Computed values

DFT (PBEsol) run on NiY₂Ge, (010) film, about 8 Å thick (on the ordered crystal's own axes), with Fe for the outermost Ni finished: near-Fermi-level density of states (DOS, window half-width ≈ 0.2 eV) = 0.869 states/eV per atom, spin polarisation near the Fermi level = -38.62 %, max. atomic spin moment ms = 1.712 μB
DFT-LDA run on ScRbS₂, (11-20) film, about 10 Å thick finished: electron affinity (EA) = 2.92 eV
DFT (PBEsol) run on In₇P₆As (No. 160), substitutional lead on the indium site (site 2 of 7), 1 in 21 (remark: doubtful) finished: energy of substitution = 1.32 eV
PET-MAD-S 1.6+D3(BJ) (machine-learned potential) run on SbAt3 (R-3), sheet, 2 layers finished: energy of cleavage = 0.26 J m⁻²
HSE06 hybrid DFT run on TiMnIrZn (F-43m) finished: near-Fermi-level density of states (DOS, window half-width ≈ 0.2 eV) = 0.244 states/eV per atom, spin polarisation near the Fermi level = 95.69 %, max. atomic spin moment ms = 4.236 μB
BEEF-vdW run on AuPd₄Nb₅ (No. 123) finished: computed energy gap = 0.00 eV
SCAN+rVV10 run on Ti2W2C3 (C2/m), (110) surface, 8.7 Å film (remark: doubtful: it includes the strain energy of another functional's geometry) finished: E_surf = 3.36 J m⁻²
TASK run on IrCa₄O₆ (No. 167) finished: max. atomic spin moment ms = 0.617 μB [experimental value: ordered moment 0.42 μB (for Ir, 4 K, neutron powder diffraction)]